DFT results

## NbSeTe [P3m1]
PBE+D3(BJ) results
V/N: 23.0 Å^3/atom

## CoNi4Cu5 [P-6m2, hexagonal], -3% biaxial strain in the (0001) plane
PBEsol results
V/N: 10.4 Å^3/atom

## ferroelectric cesium dihydrogen phosphate
PBE+D3(BJ) results
V/N: 15.0 Å^3/atom
observed: volume = 14.64 Å³/atom (diffraction)

## B6N5P [P-62m, hexagonal]
GFN1-xTB (tight binding) results
V/N: 9.9 Å^3/atom